Calculated properties

Compound, Symmetry, System, Method, Atomic volume [Å3/atom], experiment
rhombohedral Cd2PI, No. 160, -1.5% (0001) biaxial strain, PBE+D3(BJ), 30.5, -
monoclinic As2Sb2SeTe5, No. 6, +1% (001) biaxial strain, PBE+D3(BJ), 28.7, -
MnCoAgSn, F-43m, +1.6% uniaxial strain along [111], LDA, 14.5, -
hexagonal SnHgNi2, No. 187, -, PET-OMat-S (machine-learned potential), 17.6, -
triclinic Cd3ZnBe2S6, No. 1, -, SevenNet-0+D3(BJ) (machine-learned potential), 19.9, -
tetragonal ScNaK2F6, No. 123, ordered P4/mmm structure with 67% unlike-atom pairs, PBE, 16.1, ScNaK2F6 (Fm-3m): volume = 15.20 Å³/atom (diffraction)
ScAlBN3, P3m1, -, r²SCAN+rVV10, 10.2, -
BN, P-6m2, -, LDA, 8.6, BN (F-43m): volume = 5.91 Å³/atom (diffraction)
orthorhombic Nb2S5, No. 55, -, PBE, 28.3, -
rhombohedral Ni2Pd2Co3, No. 160, -0.8% (0001) biaxial strain, EAM (force field), 12.2, -
tetragonal ordered Al0.75Ga0.25Se, No. 97, under 3 GPa pressure, revPBE, 22.4, -
rhombohedral ordered AlP0.5As0.5, No. 160, -, GFN1-xTB (tight binding), 21.4, -
PtNiGeSi, Pmn21, +1.5% uniaxial strain along [010], MACE-MPA-0 (machine-learned potential), 14.6, -
cubic Ag6AsPO8, No. 195, under 8 GPa pressure, MACE-MPA-0 (machine-learned potential), 13.6, -
monoclinic ZrO2, P21/c, -, SevenNet-0 (machine-learned potential), 12.2, volume = 11.74 Å³/atom (diffraction)
tetragonal ordered Mg0.5Zn0.5O, No. 99, -, MACE-MPA-0 (machine-learned potential), 9.9, -
hcp Sm, -, -, PBEsol, 34.4, volume = 33.79 Å³/atom (diffraction)
rhombohedral ordered Ge0.5Si2.5C, No. 160, -1% (0001) biaxial strain, PBEsol, 14.1, -
monoclinic Ti3ZrSi3Ge, No. 6, +1.2% (001) biaxial strain, PBEsol, 15.7, -
tetragonal NbHfO4, No. 115, uniaxial strain ε = +1.2% along [001], PBEsol, 10.6, -
tetragonal NiCo2Fe3, No. 123, +1.5% (001) biaxial strain, MEAM (force field), 11.7, -
monoclinic In2GaBP4, No. 6, -, PET-OMat-S (machine-learned potential), 21.0, -
Lu12Fe3In2, I4/mmm, -, PBE, 24.6, -
Y2ScAlO6, P-6m2, +1% biaxial strain in the (0001) plane, PBE, 13.0, -